Relaxed structures from a DFT study of Fe on Nb's site in Nb2O5 (C2/c)

They can include metastable forms and reference structures, such as a clean host or a free molecule. Learned potentials proposed many of the starting structures, and made any amorphous part.

A periodic cell (FeNb47O120, charge +4, atomic moments summing to 4.5 μB), relaxed in r2SCAN with forces of up to 0.13 eV/Å left:
168
Lattice="-12.7944 0 -0.0595 -3.5454 7.3394 -10.813 -3.5454 -7.3394 -10.813" pbc="T T T"
O -7.32 0.578 -20.046
Fe -18.591 1.302 -19.738
O -10.205 -0.348 -19.644
O -12.765 0.305 -19.191
O -15.77 -0.155 -18.931
O -11.718 -2.071 -18.237
O -18.241 0.438 -18.234
Nb -9.932 -1.208 -17.551
O -8.154 -0.453 -17.562
Nb -12.739 1.248 -17.639
Nb -16.287 1.28 -17.575
O -14.53 2.009 -17.622
Nb -6.429 -1.293 -17.505
O -17.365 -2.076 -16.972
O -17.368 2.797 -16.952
O -10.954 0.365 -16.938
O -13.502 -0.275 -16.522
O -7.103 2.162 -16.461
O -7.13 -2.772 -16.408
O -16.312 0.247 -16.088
O -9.93 2.754 -16.055
O -9.902 -2.162 -16.006
O -12.449 -2.776 -15.554
O -12.436 2.066 -15.586
O -6.053 -0.366 -15.534
Nb -13.496 -1.22 -14.964
Nb -13.439 3.595 -14.972
Nb -10.68 -3.699 -14.873
O -15.252 -1.993 -14.897
Nb -17.053 -1.277 -14.907
O -8.851 0.466 -14.875
Nb -10.619 1.194 -14.904
Nb -7.059 1.198 -14.903
O -15.239 2.864 -14.936
Nb -16.987 3.608 -14.913
O -8.888 -4.448 -14.844
Nb -7.107 -3.759 -14.836
O -5.275 -2.826 -14.192
O -11.652 -0.358 -14.23
O -5.275 2.092 -14.232
O -11.717 4.565 -14.245
O -14.292 5.15 -13.88
O -14.172 0.313 -13.79
O -14.222 -4.66 -13.673
O -7.794 -2.16 -13.726
O -7.799 2.735 -13.745
O -17.055 -5.183 -13.378
O -17.039 -0.284 -13.385
O -10.662 2.189 -13.369
O -17.055 4.601 -13.388
O -10.67 -2.713 -13.332
O -13.18 -2.027 -12.931
O -13.187 2.848 -12.879
O -6.788 -4.529 -12.817
O -6.759 0.369 -12.849
O -6.791 5.269 -12.842
Nb -14.242 6.09 -12.365
Nb -14.081 -3.503 -12.262
Nb -11.382 -6.112 -12.231
Nb -4.939 -3.628 -12.176
Nb -7.728 -1.184 -12.193
Nb -11.29 -1.086 -12.247
O -9.543 -0.422 -12.15
Nb -14.191 1.282 -12.24
Nb -4.965 1.28 -12.164
O -15.97 2.004 -12.231
Nb -11.379 3.717 -12.212
Nb -7.806 3.704 -12.203
O -9.597 4.44 -12.197
Nb -4.995 6.142 -12.174
Nb -7.801 -6.051 -12.127
O -9.621 -5.371 -12.118
O -15.938 -2.997 -12.15
O -12.372 0.389 -11.57
O -12.513 -4.599 -11.508
O -5.989 -2.099 -11.524
O -5.986 2.824 -11.525
O -12.422 5.315 -11.478
O -14.888 -0.287 -11.079
O -8.537 -2.729 -11.036
O -8.511 2.18 -11.03
O -14.877 4.75 -11.004
O -8.522 7.04 -11.031
O -14.763 -5.884 -10.827
O -11.532 -7.088 -10.665
O -11.428 -2.157 -10.702
O -11.37 2.759 -10.67
O -4.91 -4.645 -10.632
O -4.968 0.295 -10.631
O -4.948 5.198 -10.617
O -14.267 -7.038 -10.444
O -13.973 -2.894 -10.207
O -13.884 2.118 -10.195
O -7.463 4.532 -10.154
O -7.471 -5.241 -10.117
O -7.48 -0.356 -10.136
Nb -12.062 -3.619 -9.582
Nb -5.657 -6.099 -9.473
O -10.339 -4.436 -9.504
Nb -8.526 -3.671 -9.489
O -3.912 -1.975 -9.493
Nb -14.938 -1.259 -9.54
O -10.303 0.477 -9.501
Nb -12.089 1.186 -9.507
Nb -8.509 1.196 -9.495
O -3.867 2.926 -9.487
Nb -14.888 3.65 -9.52
Nb -5.665 3.622 -9.47
Nb -11.896 5.977 -9.523
Nb -8.369 6.1 -9.481
Nb -5.7 -1.23 -9.45
O -10.198 5.298 -9.389
O -13.11 -0.368 -8.863
O -13.079 4.585 -8.861
O -13.327 -5.207 -8.756
O -6.721 -2.797 -8.831
O -6.697 2.091 -8.817
O -2.817 -4.521 -8.33
O -9.24 -2.153 -8.339
O -2.84 0.279 -8.314
O -9.218 2.728 -8.318
O -2.82 5.199 -8.298
O -12.127 -2.726 -8.002
O -12.086 2.183 -7.98
O -5.676 -5.146 -7.939
O -5.672 -0.28 -7.903
O -5.67 4.617 -7.935
O -14.625 -2.089 -7.493
O -14.6 2.831 -7.503
O -8.183 -4.512 -7.444
O -8.199 0.372 -7.444
Nb -6.448 -3.608 -6.775
O -4.598 -2.903 -6.833
Nb -12.803 -1.157 -6.815
Nb -9.236 -1.152 -6.801
O -11.025 -0.448 -6.809
Nb -6.406 1.287 -6.765
Nb -2.828 1.281 -6.79
O -4.614 1.996 -6.771
Nb -12.784 3.714 -6.8
Nb -9.224 3.724 -6.795
O -11.014 4.467 -6.803
Nb -2.839 -3.473 -6.529
O -13.835 0.365 -6.168
O -7.415 -2.057 -6.121
O -7.421 2.827 -6.1
O -9.918 -2.738 -5.676
O -3.557 -0.268 -5.603
O -9.945 2.211 -5.611
O -12.827 -2.183 -5.298
O -12.8 2.73 -5.268
O -6.404 0.305 -5.218
O -8.927 -0.345 -4.765
O -2.552 -2.793 -4.709
O -2.527 2.08 -4.718
O -5.341 -1.977 -4.085
Nb -7.12 -1.241 -4.093
O -11.736 0.445 -4.141
Nb -13.514 1.186 -4.111
Nb -9.966 1.188 -4.1
Nb -3.59 -1.155 -4.016
O -1.758 -0.354 -3.409
O -8.15 2.094 -3.379
O -4.298 0.331 -2.891
O -7.103 -0.282 -2.52
O -9.64 0.304 -2.104
O -12.455 -0.473 -1.491
O -2.449 0.37 -0.688

A periodic cell (FeNb47O120, charge +7, atomic moments summing to 1.8 μB), relaxed in r2SCAN with forces of up to 0.20 eV/Å left:
168
Lattice="-12.7944 0 -0.0595 -3.5454 7.3394 -10.813 -3.5454 -7.3394 -10.813" pbc="T T T"
O -8.602 -0.802 -20.242
O -10.067 -0.431 -19.712
O -18.535 0.579 -19.733
O -12.549 0.257 -19.196
O -15.768 -0.261 -18.837
O -18.295 0.45 -18.411
O -11.718 -2.091 -18.265
O -8.176 -0.476 -17.56
Nb -12.659 1.225 -17.628
Nb -16.223 1.29 -17.61
O -14.469 1.967 -17.628
Nb -9.927 -1.29 -17.498
Nb -6.503 -1.415 -17.45
O -17.384 -2.075 -16.99
O -17.356 2.778 -16.987
O -10.929 0.317 -16.931
O -13.488 -0.307 -16.532
O -7.186 -2.849 -16.406
O -7.109 2.152 -16.443
O -16.33 0.268 -16.121
O -9.919 2.713 -16.064
O -9.899 -2.204 -15.945
O -6.055 -0.367 -15.589
O -12.431 2.033 -15.607
O -12.457 -2.807 -15.548
Nb -13.514 -1.237 -14.968
Nb -13.453 3.547 -14.969
O -15.277 -1.991 -14.941
Nb -17.057 -1.255 -14.931
O -8.845 0.432 -14.859
Nb -10.595 1.199 -14.901
Nb -7.065 1.18 -14.9
O -15.267 2.845 -14.931
Nb -17.002 3.614 -14.893
O -8.923 -4.5 -14.812
Nb -7.167 -3.817 -14.779
Nb -10.732 -3.731 -14.834
O -5.28 -2.826 -14.198
O -11.666 -0.367 -14.249
O -5.285 2.094 -14.225
O -11.751 4.525 -14.238
O -14.321 5.147 -13.887
O -14.195 0.286 -13.793
O -14.246 -4.644 -13.717
O -7.79 -2.166 -13.74
O -7.807 2.718 -13.734
O -17.072 -5.173 -13.409
O -17.054 -0.269 -13.404
O -10.67 2.17 -13.354
O -10.689 -2.744 -13.305
O -17.059 4.582 -13.311
O -13.198 -2.064 -12.907
O -13.209 2.818 -12.881
O -6.817 -4.553 -12.823
O -6.763 0.368 -12.838
O -6.786 5.265 -12.85
Nb -14.234 6.044 -12.36
Nb -14.112 -3.57 -12.259
Nb -4.92 -3.557 -12.26
Nb -11.325 -1.049 -12.31
Nb -11.462 -6.107 -12.188
Nb -7.868 -6.11 -12.213
O -15.957 -2.917 -12.198
Nb -7.752 -1.182 -12.205
O -9.562 -0.426 -12.178
Nb -14.204 1.247 -12.238
Nb -4.975 1.29 -12.164
O -15.982 1.981 -12.217
Nb -11.395 3.694 -12.199
Nb -7.807 3.697 -12.208
O -9.603 4.417 -12.175
O -9.673 -5.44 -12.107
O -12.381 0.412 -11.583
O -12.412 -4.503 -11.544
O -5.995 -2.111 -11.53
O -5.943 2.894 -11.495
O -12.483 5.29 -11.493
O -8.537 -2.729 -11.054
O -14.846 -0.356 -11.055
O -14.926 -5.378 -11.03
O -8.472 2.172 -11
O -14.938 4.746 -10.994
O -8.502 7.017 -11.03
O -4.793 -4.656 -10.683
O -11.477 -2.052 -10.693
O -11.396 2.756 -10.653
O -11.741 -7.081 -10.612
O -4.989 0.308 -10.625
O -5.06 5.562 -10.373
O -13.919 2.098 -10.187
O -7.498 -5.24 -10.141
O -14.06 -3.116 -10.068
O -7.504 -0.383 -10.133
O -7.438 4.515 -10.129
Nb -5.79 -5.885 -9.649
Nb -11.918 -3.514 -9.564
Fe -14.623 -5.045 -9.478
O -10.27 -4.45 -9.486
O -3.927 -1.982 -9.495
Nb -14.958 -1.261 -9.479
Nb -5.698 -1.211 -9.454
O -10.344 0.463 -9.521
Nb -8.566 1.147 -9.492
Nb -12.141 1.177 -9.501
O -3.927 2.949 -9.523
Nb -14.938 3.633 -9.524
O -10.259 5.266 -9.457
Nb -11.975 5.985 -9.499
Nb -8.487 6.01 -9.508
Nb -8.537 -3.552 -9.44
Nb -5.758 3.506 -9.417
O -13.118 -0.392 -8.851
O -13.131 4.562 -8.864
O -13.04 -5.139 -8.829
O -6.699 -2.819 -8.831
O -6.709 2.014 -8.771
O -2.964 -4.435 -8.352
O -9.272 -2.11 -8.353
O -2.863 0.263 -8.324
O -9.211 2.708 -8.314
O -2.855 5.171 -8.289
O -5.636 -5.191 -7.99
O -12.047 -2.685 -7.951
O -12.115 2.176 -7.974
O -5.692 -0.312 -7.88
O -5.708 4.539 -7.894
O -8.16 -4.53 -7.453
O -14.596 -2.085 -7.452
O -14.629 2.817 -7.5
O -8.219 0.351 -7.421
Nb -12.784 3.747 -6.854
Nb -6.417 -3.612 -6.772
O -4.593 -2.902 -6.772
Nb -12.813 -1.176 -6.776
O -11.019 -0.44 -6.769
Nb -2.851 1.277 -6.782
O -4.639 1.965 -6.769
Nb -9.214 3.691 -6.785
O -11.012 4.451 -6.838
Nb -9.257 -1.153 -6.742
Nb -6.425 1.23 -6.71
Nb -2.83 -3.539 -6.581
O -13.839 0.376 -6.169
O -7.424 -2.103 -6.12
O -7.437 2.792 -6.081
O -9.932 -2.772 -5.665
O -3.572 -0.3 -5.62
O -9.968 2.184 -5.608
O -12.777 2.781 -5.273
O -12.833 -2.179 -5.243
O -6.417 0.266 -5.164
O -2.537 -2.812 -4.713
O -8.942 -0.378 -4.744
O -2.555 2.069 -4.732
Nb -13.479 1.297 -4.2
O -5.38 -2.038 -4.087
Nb -3.651 -1.256 -4.083
O -11.764 0.427 -4.12
Nb -9.991 1.17 -4.095
Nb -7.164 -1.267 -4.041
O -1.751 -0.338 -3.431
O -8.189 2.043 -3.353
O -4.325 0.279 -2.953
O -7.171 -0.333 -2.469
O -9.718 0.314 -2.057
Nb -1.448 -1.037 -1.646
O -12.479 -0.47 -1.361
O -2.479 0.392 -0.781

A periodic cell (FeNb47O120, charge +6, atomic moments summing to 2.7 μB), relaxed in r2SCAN:
168
Lattice="-12.7944 0 -0.0595 -3.5454 7.3394 -10.813 -3.5454 -7.3394 -10.813" pbc="T T T"
O -7.422 0.36 -20.077
O -10.225 -0.39 -19.593
O -12.764 0.275 -19.198
O -15.793 -0.277 -18.856
O -18.302 0.495 -18.359
O -11.732 -2.086 -18.253
Nb -16.258 1.289 -17.668
Nb -12.714 1.252 -17.665
O -14.53 2.014 -17.69
O -8.175 -0.466 -17.559
Nb -6.44 -1.3 -17.526
Nb -9.938 -1.249 -17.523
O -17.367 2.785 -17.053
O -17.366 -2.042 -17.009
O -10.964 0.35 -16.957
O -13.516 -0.263 -16.537
O -7.101 2.165 -16.471
O -7.148 -2.771 -16.438
O -16.261 0.339 -16.105
O -9.916 2.738 -16.105
O -9.906 -2.181 -15.972
O -12.46 -2.78 -15.559
O -6.039 -0.341 -15.583
O -12.438 2.072 -15.619
O -15.262 -1.98 -14.954
Nb -13.504 -1.206 -14.986
Nb -16.997 -1.134 -15.018
Nb -13.424 3.605 -14.982
O -8.94 -4.489 -14.875
Nb -7.201 -3.794 -14.891
Nb -10.743 -3.705 -14.86
O -8.848 0.465 -14.895
Nb -10.6 1.237 -14.95
Nb -7.066 1.21 -14.914
O -15.225 2.866 -14.947
Nb -16.962 3.619 -14.903
O -5.23 -2.794 -14.292
O -11.651 -0.348 -14.273
O -5.262 2.102 -14.253
O -11.72 4.574 -14.248
O -14.309 5.185 -13.911
O -14.171 0.311 -13.803
O -7.785 2.738 -13.75
O -7.733 -2.195 -13.731
O -14.238 -4.665 -13.638
O -17.043 -5.178 -13.398
O -17.032 -0.271 -13.423
O -10.662 2.2 -13.393
O -17.007 4.622 -13.381
O -10.676 -2.718 -13.326
O -6.755 -4.523 -12.852
O -13.188 -2.038 -12.934
O -6.738 0.35 -12.87
O -13.189 2.858 -12.89
O -6.769 5.283 -12.826
Nb -4.94 -3.455 -12.526
Nb -14.226 6.061 -12.366
Nb -11.281 -1.008 -12.346
Nb -14.196 1.293 -12.256
O -15.975 2.013 -12.259
Nb -11.406 -6.111 -12.186
Nb -7.805 -6.036 -12.154
Nb -14.108 -3.488 -12.243
O -15.985 -2.894 -12.221
Nb -7.735 -1.18 -12.204
O -9.519 -0.387 -12.23
Nb -4.969 1.293 -12.177
Nb -11.375 3.719 -12.22
Nb -7.797 3.717 -12.211
O -9.591 4.447 -12.191
Nb -4.946 6.16 -12.166
O -9.614 -5.39 -12.119
O -12.363 0.411 -11.605
O -12.468 -4.532 -11.541
O -5.956 -2.156 -11.517
O -5.985 2.823 -11.53
O -12.439 5.314 -11.479
O -8.52 -2.708 -11.061
O -14.884 -0.284 -11.099
O -8.503 2.184 -11.039
O -14.884 4.732 -11.007
O -8.442 7.08 -10.985
O -15.911 -5.08 -10.731
O -4.398 -4.81 -10.708
O -11.359 -2.033 -10.724
O -4.947 0.285 -10.657
O -11.374 2.758 -10.681
O -11.539 -7.102 -10.626
O -4.968 5.206 -10.615
O -7.354 -5.162 -10.176
O -13.946 -2.888 -10.207
O -7.464 -0.366 -10.18
O -13.887 2.099 -10.211
O -7.466 4.524 -10.148
O -13.819 -6.006 -9.818
Nb -11.969 -3.474 -9.675
Nb -14.93 -1.239 -9.55
Nb -5.833 -6.2 -9.472
O -10.282 -4.408 -9.55
Nb -8.53 -3.591 -9.472
O -3.895 -1.999 -9.501
Nb -5.662 -1.214 -9.469
O -10.292 0.481 -9.524
Nb -12.079 1.189 -9.515
Nb -8.496 1.189 -9.516
O -3.883 2.905 -9.498
Nb -14.899 3.62 -9.532
Nb -5.667 3.621 -9.464
Nb -11.928 5.948 -9.504
Nb -8.447 6.035 -9.48
O -10.224 5.236 -9.422
O -13.026 -5.286 -8.962
Fe -15.383 -6.007 -8.949
O -13.101 -0.375 -8.88
O -13.1 4.545 -8.878
O -6.696 -2.78 -8.83
O -6.701 2.088 -8.824
O -9.237 -2.119 -8.358
O -2.99 -4.541 -8.29
O -2.837 0.276 -8.327
O -9.226 2.712 -8.328
O -2.83 5.179 -8.306
O -5.654 -5.135 -8.022
O -12.11 -2.744 -8.012
O -12.087 2.174 -7.983
O -5.66 -0.262 -7.926
O -5.672 4.598 -7.917
O -8.161 -4.528 -7.493
O -14.624 -2.099 -7.516
O -8.192 0.369 -7.451
O -14.607 2.819 -7.507
Nb -6.412 -3.578 -6.816
O -4.586 -2.884 -6.806
Nb -12.793 -1.177 -6.84
Nb -9.228 -1.133 -6.78
O -11.018 -0.451 -6.814
Nb -6.403 1.288 -6.767
Nb -2.827 1.266 -6.789
O -4.606 1.992 -6.761
Nb -12.797 3.707 -6.81
Nb -9.234 3.696 -6.804
O -11.023 4.445 -6.822
Nb -2.813 -3.452 -6.5
O -13.824 0.352 -6.171
O -7.41 -2.071 -6.131
O -7.44 2.814 -6.103
O -9.917 -2.738 -5.692
O -3.538 -0.286 -5.597
O -9.968 2.205 -5.589
O -12.835 -2.202 -5.322
O -12.814 2.731 -5.275
O -6.402 0.293 -5.23
O -8.929 -0.341 -4.758
O -2.54 -2.805 -4.688
O -2.543 2.084 -4.72
O -5.335 -1.971 -4.059
Nb -7.115 -1.224 -4.078
O -11.74 0.435 -4.112
Nb -13.511 1.169 -4.133
Nb -9.972 1.196 -4.075
Nb -3.588 -1.162 -4.002
O -1.742 -0.356 -3.391
O -8.173 2.076 -3.357
O -4.296 0.337 -2.901
O -7.121 -0.275 -2.506
O -9.662 0.321 -2.02
O -12.408 -0.432 -1.356
O -2.39 0.425 -0.692

A periodic cell (FeNb19O50, charge +7), relaxed in HSE06 with forces of up to 0.20 eV/Å left:
70
Lattice="6.3972 -7.3394 0.0298 -7.8231 -2.4465 5.3619 -4.9713 -7.3394 -5.4214" pbc="T T T"
Nb -0.873 -13.197 -4.245
Nb -3.618 -10.89 -4.076
O -6.505 -8.095 -4.033
O -1.449 -15.127 -3.513
O -1.708 -10.132 -3.391
O -3.679 -6.76 -3.401
O 2.091 -11.759 -2.921
O -4.255 -9.511 -2.873
O -0.701 -12.507 -2.626
O -7.173 -10.167 -2.557
O -0.849 -7.607 -2.6
O -3.406 -6.941 -2.161
O -3.235 -11.903 -2.116
O 3.256 -9.465 -1.98
Nb -4.089 -13.416 -1.474
O -5.949 -12.922 -1.452
Nb -1.376 -10.931 -1.44
Nb -1.281 -6.022 -1.396
O 0.435 -5.408 -1.368
O 0.396 -10.346 -1.313
Nb -7.938 -8.651 -1.324
Nb 2.212 -10.962 -1.22
Nb -4.417 -8.883 -1.187
O -6.125 -8.108 -1.209
O -2.411 -14.381 -0.751
O -8.82 -11.965 -0.76
O -2.437 -9.487 -0.772
O 4.007 -6.933 -0.808
O -2.388 -4.511 -0.75
O -4.902 -15.197 -0.16
O -4.896 -10.402 -0.182
O 1.542 -7.612 -0.196
O -4.862 -5.233 -0.211
O 1.509 -2.492 -0.081
O -7.642 -14.475 0.068
O -1.551 -11.954 0.09
O -1.441 -7.057 0.063
O -8.269 -9.63 0.158
O -1.541 -1.738 0.432
O -3.933 -7.79 0.53
O -3.914 -2.828 0.617
O 2.465 -5.17 0.651
O -4.061 -12.965 0.756
O -0.348 -9.3 1.207
Nb -2.099 -8.541 1.198
O -0.371 -4.266 1.207
Fe -4.616 -14.808 1.329
Nb 1.37 -8.627 1.255
O -6.663 -6.882 1.302
Nb -4.875 -6.248 1.256
Nb -8.316 -6.016 1.278
O -6.689 -11.817 1.423
Nb -8.404 -11.155 1.369
Nb -2.198 -3.756 1.353
Nb -4.905 -11.216 1.486
O -3.13 -10.178 1.976
O -9.44 -7.6 1.965
O -3.133 -5.3 1.991
O -5.66 -9.597 2.405
O -5.674 -4.664 2.381
O 0.972 -7.124 2.481
O -2.14 -7.642 2.719
O -8.461 -5.136 2.834
O -4.657 -2.154 3.247
O -4.602 -7.052 3.297
Nb -2.735 -10.797 3.815
Nb -5.569 -3.749 3.846
Nb -5.595 -8.588 3.883
Nb -2.774 -6.105 3.946
O -0.997 -10.302 4.015

A periodic cell (FeNb19O50, charge +6, net moment 3 μB), relaxed in HSE06 with forces of up to 0.39 eV/Å left:
70
Lattice="6.3972 -7.3394 0.0298 -7.8231 -2.4465 5.3619 -4.9713 -7.3394 -5.4214" pbc="T T T"
Nb -3.529 -10.977 -4.103
Nb -0.973 -13.575 -4.013
O -5.545 -7.015 -3.742
Fe -4.153 -6.152 -3.48
O -1.685 -10.118 -3.417
O -1.792 -15.078 -3.268
O -4.238 -9.567 -2.872
O 2.071 -12 -2.786
O -0.856 -7.597 -2.653
O -0.788 -12.473 -2.63
O -7.132 -10.082 -2.602
O -3.249 -11.893 -2.131
O -3.415 -6.992 -2.12
O 3.219 -9.52 -1.997
Nb -1.306 -10.822 -1.513
Nb -4.15 -13.293 -1.392
O -6.047 -12.85 -1.36
O 0.44 -10.269 -1.388
Nb -7.908 -8.579 -1.365
Nb 2.214 -6.119 -1.389
O 0.391 -5.489 -1.356
Nb -4.318 -8.687 -1.324
Nb -1.348 -6.153 -1.328
O -6.115 -8.054 -1.233
Nb 2.268 -10.9 -1.112
O -2.435 -9.45 -0.782
O -2.498 -14.351 -0.713
O -8.811 -11.99 -0.72
O 4.004 -6.997 -0.669
O -2.419 -4.596 -0.733
O -4.913 -10.202 -0.174
O -4.928 -5.226 -0.201
O 1.518 -2.516 -0.07
O -1.378 -11.854 0.045
O 1.522 -7.55 -0.039
O -7.302 -14.723 0.081
O -8.17 -9.632 0.113
O -1.409 -7.119 0.139
O -1.404 -2.146 0.128
O -6.058 -15.021 0.174
O -3.94 -12.692 0.618
O -3.917 -7.76 0.595
O 2.574 -5.133 0.615
O -3.942 -2.809 0.635
O -10.284 -8.186 1.105
Nb -8.355 -5.874 1.116
O -6.753 -6.894 1.224
Nb -4.981 -6.28 1.226
Nb -8.331 -11.143 1.297
O -0.368 -9.32 1.282
Nb -2.145 -8.631 1.297
O -0.294 -4.37 1.284
Nb -2.022 -3.591 1.271
O -6.651 -11.811 1.398
Nb -4.846 -11.101 1.376
Nb 1.329 -8.552 1.418
O -9.47 -7.639 1.914
O -3.15 -10.179 1.991
O -3.092 -5.24 1.972
O -5.691 -4.718 2.377
O -5.648 -9.593 2.524
O 0.702 -7.152 2.67
O -8.514 -5.144 2.735
O -2.144 -7.658 2.783
O -4.6 -7.034 3.309
O -4.685 -2.205 3.332
Nb -2.833 -5.96 3.683
Nb -5.646 -3.769 3.836
Nb -2.773 -10.942 3.997
O -1.004 -10.336 4.014

A periodic cell (FeNb19O50, charge +5), relaxed in HSE06 with forces of up to 0.21 eV/Å left:
70
Lattice="6.3972 -7.3394 0.0298 -7.8231 -2.4465 5.3619 -4.9713 -7.3394 -5.4214" pbc="T T T"
Nb -3.479 -10.973 -4.083
Nb -0.87 -13.598 -3.985
O -5.359 -6.919 -3.783
Fe -4.021 -5.949 -3.585
O -1.67 -10.153 -3.379
O -1.744 -15.074 -3.292
O -4.195 -9.533 -2.884
O 1.952 -11.928 -2.692
O -0.768 -12.502 -2.589
O -7.122 -10.079 -2.625
O -0.801 -7.635 -2.63
O -3.255 -11.896 -2.129
O 3.209 -9.468 -1.953
O -3.374 -6.926 -2.044
Nb -4.16 -13.311 -1.417
O -6.05 -12.871 -1.402
Nb -1.348 -10.888 -1.423
Nb -7.872 -8.608 -1.37
Nb -4.252 -8.537 -1.399
Nb -1.427 -6.139 -1.393
Nb 2.167 -6.092 -1.352
O 0.369 -5.488 -1.388
O 0.379 -10.263 -1.279
O -6.093 -8.018 -1.292
Nb 2.22 -10.868 -1.14
O -2.459 -9.462 -0.763
O -2.559 -14.409 -0.732
O -8.802 -11.989 -0.728
O -2.426 -4.558 -0.737
O 4.07 -6.955 -0.648
O -4.925 -10.138 -0.166
O -4.956 -5.206 -0.148
O 1.546 -2.522 -0.064
O 1.543 -7.546 -0.047
O -1.498 -11.964 0.072
O -8.026 -9.658 0.099
O -1.454 -7.105 0.09
O -1.382 -2.119 0.126
O -7.136 -14.669 0.192
O -5.915 -14.904 0.299
O -4.033 -12.709 0.588
O -3.941 -7.75 0.616
O 2.636 -5.145 0.641
O -3.936 -2.794 0.659
O -10.274 -8.636 0.96
O -6.823 -6.921 1.2
Nb -5.06 -6.295 1.231
Nb -8.521 -6.039 1.158
Nb -1.999 -3.572 1.229
Nb -8.338 -11.156 1.318
Nb -4.861 -11.04 1.335
O -0.375 -9.293 1.273
Nb -2.158 -8.606 1.279
O -0.268 -4.346 1.283
O -6.657 -11.806 1.421
Nb 1.347 -8.572 1.405
O -9.657 -7.789 1.862
O -3.134 -10.183 1.978
O -3.085 -5.22 1.951
O -5.707 -4.739 2.406
O -5.623 -9.564 2.555
O 0.709 -7.161 2.631
O -8.597 -5.221 2.727
O -2.159 -7.668 2.795
O -4.613 -7.014 3.315
O -4.675 -2.211 3.328
Nb -2.858 -5.938 3.625
Nb -5.658 -3.761 3.844
Nb -2.816 -10.92 3.979
O -1.02 -10.357 3.973

A periodic cell (FeNb19O50, charge +5, net moment 2 μB), relaxed in HSE06 with forces of up to 0.32 eV/Å left:
70
Lattice="6.3972 -7.3394 0.0298 -7.8231 -2.4465 5.3619 -4.9713 -7.3394 -5.4214" pbc="T T T"
Nb -3.505 -10.989 -4.125
Nb -0.964 -13.687 -4.002
O -5.64 -7.005 -4.041
O -1.66 -10.131 -3.401
Fe -4.159 -6.295 -3.296
O -1.821 -15.135 -3.224
O -4.199 -9.549 -2.864
O 2.084 -11.892 -2.751
O -0.745 -12.493 -2.65
O -7.117 -10.106 -2.584
O -0.808 -7.637 -2.619
O -3.234 -11.896 -2.183
O 3.243 -9.456 -1.964
O -3.303 -7.087 -1.864
O -6.036 -12.817 -1.46
Nb -1.27 -10.892 -1.505
Nb -4.131 -13.298 -1.447
Nb 2.191 -6.069 -1.385
O 0.369 -5.497 -1.378
O 0.418 -10.255 -1.298
Nb -4.236 -8.736 -1.282
Nb -7.864 -8.588 -1.343
O -6.08 -8.059 -1.256
Nb -1.389 -6.182 -1.303
Nb 2.272 -10.956 -1.235
O -8.779 -11.982 -0.757
O -2.507 -14.368 -0.727
O -2.42 -9.514 -0.72
O 4.004 -6.932 -0.673
O -2.391 -4.583 -0.74
O -4.933 -5.226 -0.206
O -4.931 -10.223 -0.138
O -1.41 -11.93 0.047
O 1.547 -7.548 -0.028
O 1.559 -2.44 -0.042
O -6.168 -14.764 0.127
O -7.313 -14.43 0.14
O -8.141 -9.641 0.132
O -1.379 -2.109 0.116
O -1.388 -7.112 0.192
O -3.986 -12.717 0.612
O 2.561 -5.113 0.587
O -3.925 -7.782 0.675
O -3.909 -2.785 0.675
O -10.336 -8.335 1.06
Nb -8.434 -5.933 1.132
O -6.801 -6.929 1.208
Nb -5.04 -6.3 1.201
O -0.281 -4.319 1.237
Nb -2.031 -3.522 1.233
Nb -8.33 -11.15 1.32
O -0.372 -9.325 1.322
Nb -2.136 -8.615 1.335
O -6.647 -11.825 1.432
Nb -4.851 -11.115 1.411
Nb 1.369 -8.627 1.377
O -9.523 -7.749 1.866
O -3.094 -5.209 1.862
O -3.142 -10.175 2
O -5.684 -4.734 2.37
O -5.634 -9.575 2.544
O 0.709 -7.161 2.659
O -8.545 -5.155 2.728
O -2.16 -7.655 2.847
O -4.618 -6.989 3.275
O -4.684 -2.22 3.357
Nb -2.846 -5.863 3.55
Nb -5.67 -3.756 3.821
Nb -2.802 -10.892 3.989
O -1.023 -10.315 3.955

A periodic cell (FeNb19O50, charge +4, net moment 5 μB), relaxed in HSE06 with forces of up to 0.13 eV/Å left:
70
Lattice="6.3972 -7.3394 0.0298 -7.8231 -2.4465 5.3619 -4.9713 -7.3394 -5.4214" pbc="T T T"
Nb -3.485 -10.968 -4.095
Nb -0.764 -13.446 -4.035
O -5.296 -6.685 -3.773
Fe -3.755 -6.031 -3.451
O -1.698 -10.071 -3.388
O -1.718 -14.991 -3.346
O 2.221 -11.866 -2.867
O -4.226 -9.484 -2.87
O -0.876 -7.484 -2.73
O -0.784 -12.431 -2.575
O -7.144 -10.063 -2.595
O -3.233 -11.805 -2.075
O 3.181 -9.473 -1.985
O -3.37 -6.927 -1.967
Nb -4.147 -13.242 -1.396
Nb -1.364 -10.868 -1.408
Nb -7.88 -8.565 -1.437
O -6.001 -12.885 -1.318
O 0.425 -10.297 -1.348
Nb -4.319 -8.612 -1.332
O -6.102 -7.956 -1.309
Nb -1.362 -6.091 -1.342
Nb 2.21 -6.098 -1.349
O 0.391 -5.453 -1.337
Nb 2.225 -10.841 -1.057
O -2.579 -14.384 -0.684
O -8.85 -11.884 -0.687
O -2.443 -9.441 -0.746
O -2.419 -4.562 -0.675
O 3.994 -7.018 -0.646
O -4.948 -10.131 -0.173
O -4.919 -5.21 -0.206
O 1.487 -7.576 -0.1
O 1.504 -2.572 -0.109
O -4.91 -15.712 0.047
O -7.805 -14.441 0.084
O -1.463 -11.935 0.089
O -8.043 -9.567 0.071
O -1.439 -7.111 0.109
O -1.423 -2.206 0.137
O -10.848 -9.5 0.38
O -4.002 -12.65 0.607
O -3.938 -7.733 0.639
O 2.487 -5.174 0.705
O -3.952 -2.775 0.651
Nb -8.45 -6.045 1.169
Nb -8.356 -11.108 1.266
O -0.349 -9.254 1.306
Nb -2.129 -8.594 1.323
O -6.753 -6.833 1.266
Nb -4.914 -6.208 1.273
O -6.679 -11.734 1.429
Nb -4.837 -11.04 1.366
Nb 1.372 -8.468 1.431
O -0.287 -4.349 1.388
Nb -2.066 -3.747 1.359
O -3.157 -10.162 1.967
O -9.802 -7.688 2.039
O -3.149 -5.235 1.982
O -5.697 -4.666 2.391
O -5.64 -9.54 2.541
O 0.726 -7.063 2.612
O -8.608 -5.217 2.725
O -2.163 -7.619 2.803
O -4.645 -7.002 3.35
O -4.679 -2.152 3.297
Nb -5.666 -3.717 3.849
O -1.061 -10.409 3.924
Nb -2.857 -6.117 4.024
Nb -2.846 -11.002 4.051
